F1 O3 Se1 Y1 (P2_1/m, #11) | HISS | calculated band gap: 6.3 eV
Cl4 I1 Rb5 (100) (C2/m, #12), d_slab = 6.8 Å | LAK | calculated band gap: 3.8 eV
Au2Ag3, (100) film, about 10 Å thick, with Cd for the outermost Ag | HSE06 hybrid DFT | calculated band gap: 0.0 eV
TiPt2Al, (110) film, about 8 Å thick | mBEEF | calculated band gap: 0.0 eV
scandium thiophosphate (P-1, #2) | HSE06+D3 | calculated band gap: 2.9 eV
anti-CdCl2-type Cs2O (R-3m), (11-20) surface, 12.4 Å film | r2SCAN meta-GGA | calculated band gap: 1.1 eV; vs experimental value: bulk Cs2O (R-3m): band gap = 1.65 eV (powder, 4.2 K, optical absorption)
RbLiO (Pnma), (100) surface, 9.7 Å film | HSE06 hybrid DFT | calculated band gap: 2.0 eV
Ca1 Mg1 Pd1 (010) (Pnma, #62), d_slab = 8.6 Å | GGA-PBEsol | calculated band gap: 0.0 eV
TiV3 (Cmcm), (010) surface, 8.6 Å film | r2SCAN meta-GGA | calculated band gap: 0.0 eV
Au1 Mg1 Pd1 Y1 (110) (F-43m, #216), d_slab = 11.9 Å | GGA-PBEsol | calculated band gap: 0.0 eV
Co3 Cu1 Pt4 (110) (P4/mmm, #123), d_slab = 3.8 Å | optB88-vdW | calculated band gap: 0.0 eV
Br1 Te1 Y1 (Pmmn, #59) | r2SCAN+D3(BJ) | calculated band gap: 1.6 eV
O3 Pt1 Sr1 (110) (Cmcm, #63), d_slab = 6.1 Å | HSE06 hybrid DFT | calculated band gap: 1.4 eV
Ni2 Pt1 Sn4 (0001) (R-3m, #166), d_slab = 8.9 Å | HISS | calculated band gap: 0.0 eV
C5 Ta2 Zr4 (C2/m, #12) | DFT-LDA | calculated band gap: 0.0 eV
Ga5 Ti2 (100) (P4/mbm, #127), d_slab = 9.0 Å | v2-sregTM | calculated band gap: 0.0 eV
TiWO3 (C2/m), (100) surface, 10.4 Å film | SCAN+rVV10 | calculated band gap: 0.0 eV
Hg1 S1 Se1 Zn1 (110) (P222_1, #17), d_slab = 4.1 Å | GLLB-SC | calculated band gap: 3.2 eV
Mg3BeC2 (Pn-3m) | DD-PBE0 | calculated band gap: 1.4 eV
B1 Ni2 Pt1 (Cmcm, #63) | mBEEF | calculated band gap: 0.0 eV
As2 La1 Mg1 Ni2 (10-10) (P-3m1, #164), d_slab = 10.7 Å | r2SCAN+rVV10 | calculated band gap: 0.0 eV
Au1 V6, (10-10) surface slab, ~10 Å slab cut parallel to {541} of the cubic parent structure, with Nb occupying the outermost V sites | HSE06 hybrid DFT | calculated band gap: 0.0 eV
Pb1 Sn1 Ta6 (F4_132, #210) | GGA-PBEsol | calculated band gap: 0.0 eV
Cd1 Hg1 S5 Zn3 (Pm, #6) | M06-SX | calculated band gap: 2.2 eV